DFT results

WRu2 (Immm) by r2SCAN => volume per atom 14 Å³/atom
Au₅BiPd₆ (Immm) by r2SCAN => volume per atom 17 Å³/atom
ZrTa5C5 (C2/m) by r2SCAN => volume per atom 12 Å³/atom
Hf7TiSn8O32 (Fmmm) by r²SCANh => volume per atom 12 Å³/atom
zircon-type gadolinium vanadate by HSE06 => volume per atom 14 Å³/atom [expt.: volume 13.86 Å³/atom (293 K, diffraction)]
AsCuHfSi (P4/nmm) by r2SCAN => volume per atom 16 Å³/atom
Co₄Pt (I4/m) by r2SCAN => volume per atom 12 Å³/atom
MoO₃₆Pt₁₇ (P3̄m1) by optB86b-vdW => volume per atom 12 Å³/atom
Al₂CuY (R3̄m) by r2SCAN => volume per atom 18 Å³/atom
NaTaO3 (R3c) by r2SCAN => volume per atom 12 Å³/atom [expt.: NaTaO3 (Pnma): volume 11.74 Å³/atom (diffraction)]
As₂CaRh (Cmcm) by r2SCAN => volume per atom 20 Å³/atom
MoN₆Ti₅ (C2/m) by r2SCAN => volume per atom 10 Å³/atom
O₆Sn₂Ti (P4₂/mnm) by r2SCAN => volume per atom 12 Å³/atom
CdKSe₃Y (Cmcm) by HSE06+D3 => volume per atom 27 Å³/atom
MgO₆Sr₂Te (C2/m) by r2SCAN => volume per atom 12 Å³/atom
La₉Ni₅O₁₉ (Imma) by r2SCAN => volume per atom 13 Å³/atom
Bi₈La₄Pd₃ (P4̄m2) by r²SCAN+rVV10 => volume per atom 29 Å³/atom
Gd2AgO4 (Cmce) by r2SCAN => volume per atom 14 Å³/atom
MgHg2Te3 (Cc) by HSE06 => volume per atom 35 Å³/atom
YFe2B6 (Immm) by r2SCAN => volume per atom 9 Å³/atom
FeNiO₁₂V₄ (C2/m) by r2SCAN => volume per atom 11 Å³/atom
CuNi₂Y₆ (Immm) by r²SCAN+rVV10 => volume per atom 24 Å³/atom
Mg2CdS3 (Cmc21) by r2SCAN => volume per atom 23 Å³/atom
YSc2O4 (Pm) by r2SCAN => volume per atom 12 Å³/atom